C2H10AlB5N2O10 (Pc): calculated and measured properties

### Volume
| source | value | notes |
|---|---|---|
| r2SCAN+rVV10 | 9.08 Å³/atom | calculated |
| expt. | 9.34 Å³/atom | 293 K, diffraction |